Task: estimate the HSE result for Ga5 In2 P7 in R3m.
Answer: calculated bandgap energy 1.77 eV

Task: estimate the HSE result for CdO (cadmium monoxide) in Fm-3m (under biaxial strain of +2% in the (110) plane) (remark: doubtful).
Answer: calculated bandgap energy 0.78 eV
In the lab, unstrained CdO (Fm-3m) shows a band gap of 0.8 eV.